Simulation summary

Q: What does DFT (LDA) give for NiAgRh₆ in P6̄m2?
A: The density of states within about 0.2 eV of the Fermi level is 1.800 states/eV per atom, the spin polarisation near the Fermi level is -18.59 % and the largest spin moment on one atom is 0.851 μB.

Q: What does LAK give for Ga₂In₂AsP₃ in R3m?
A: The theoretical smallest direct gap is 0.880 eV.

Q: What does GLLB-SC give for Al₂GaScN₄ in P4̄2m (shear strain of +1.5% between the [001] and [100] directions) (remark: doubtful)?
A: The hole mass (harmonic mean over directions) is 2.304 m_e.

Q: What does DFT-PBE give for Pb2ZrSnO6 in P4/mmm (at 9 GPa)?
A: The lattice constant a is 4.098 Å, the lattice constant c is 8.119 Å, the density is 8.774 g/cm³, the mean distance to the nearest neighbour is 2.199 Å and the mean distance from the Sn site to its 6 nearest neighbours is 2.034 Å.

Task: estimate the PBE+D3(BJ) result for InB₃N₂P₂ in Pmm2.
Answer: theoretical band gap 0.53 eV

Task: estimate the DFT (LDA) result for an isolated sheet of TiZrHfSe₆.
Answer: electron affinity 5.52 eV

Q: What does DFT-PBEsol give for Pt₂GeSi in P2₁/m (under biaxial strain of +3% in the (010) plane)?
A: The longest distance from Si to its first shell of neighbours is 2.957 Å and the strain normal to the (010) plane is -3.671 %.

Task: estimate the DFT (LDA) result for SnSrK₂Br₆ in P4/m (P = 4 GPa).
Answer: volume 30.7 Å³ per atom

Measurements on Pd2Si (P-62m) at ambient pressure find a volume of 13.94 Å³/atom (diffraction).
Q: What does DFT-r2SCAN give for Pd₂Si in P6₃/mmc (P = 3 GPa)?
A: The volume is 13.9 Å³ per atom.

Task: estimate the DFT-r2SCAN result for NbTaSc₂O₈ in C2.
Answer: mean electron effective mass 2.23 electron masses

Q: What does DFT-PBE give for full-Heusler Co₂FeGe (P = 2.5 GPa) (remark: doubtful)?
A: The density of states within about 0.2 eV of the Fermi level is 0.766 states/eV per atom and the spin polarisation near the Fermi level is -50.16 %.

Task: estimate the rigid-ion Morse (force field) result for MgZnSn2O6 in R3 (+3.6% biaxial strain in the (0001) plane, other dimensions held).
Answer: energy relative to the unstrained cell 33.58 meV/atom and mean in-plane stress, positive in tension 12.11 GPa